Computed values

marcasite-type iron diphosphide [Pnnm, No. 58], (010) facet, 16.9 Å thick layer by r²SCAN+rVV10 (remark: doubtful) -> E_vac − E_VBM 5.49 eV
Mn3Na2O7 [P-1, No. 2] by LDA+U -> largest on-site spin moment 2.969 μ_B
Al5As3PSb [R3m, No. 160] by LAK -> m_e* 0.37 mₑ
AlAs3In4PSb [P1, No. 1] by PET-OMAD-S (machine-learned potential) -> bulk modulus B 55 GPa
BeO [P42/mnm] by r²SCAN -> lattice constant a 4.612 Å, unit-cell parameter c 2.686 Å, crystal density 2.908 g/cm^3, mean NN distance 1.614 Å, minimum nearest-neighbour distance 1.614 Å; vs expt.: a = 4.75, c = 2.47 Å (diffraction), density 2.69 g/cm³ (beta, tetragonal)
ZnGeN2 [R3m], neutral N interstitial, 28-atom cell by mBJ -> net spin magnetisation per cell 0.999 μ_B, largest on-site spin moment 0.227 μ_B
Ni3Sn2Zn2 [C2/m, No. 12] by PET-OMat-S (machine-learned potential) -> softest optical mode frequency at q = 0 (negative if unstable) 75.47 cm-1
AgCs6CuO2 [P-6m2, No. 187] by GGA-PBEsol -> formation energy -0.53 eV atom⁻¹
S2SeZr [Pm, No. 6], two-dimensional structure, number of layers: 1 by DFT-LDA -> cleavage energy E_cl 0.22 J m⁻²
MoNbSe4 [P-6m2, No. 187], neutral Se vacancy (V_Se) (next to 3 Nb), calculated in a cell of 24 atoms by PBE+D3(BJ) -> density of states within about 0.4 eV of the Fermi energy 0.273 states/eV per atom
TiSn3O8 [R-3] by GGA-PBE -> formation energy -1.83 eV atom⁻¹
elemental potassium (K), slab model of the (111) surface, ~12 Å thick, outermost K replaced by In by GGA-PBE (remark: doubtful) -> density of states within about 0.2 eV of the Fermi energy 1.319 states/eV per atom
fcc elemental barium, (111) facet, 14.3 Å thick layer by GGA-PBEsol -> surface energy 0.35 J m⁻²
CdZnO2 [P3m1], (11-20) surface, 5.1 Å film by DFT-LDA (remark: doubtful: it includes the strain energy of another functional's geometry) -> surface energy 0.98 J m⁻²
Ti8Si7Ge [P2/m], Ga substituting for Si (site 5 of 5), 1 in 14 by GGA-PBEsol -> density of states within about 0.4 eV of the Fermi energy 0.594 states/eV per atom
zeta-diiron nitride, (001) facet, 4.7 Å thick layer by GGA-PBEsol -> work function 3.69 eV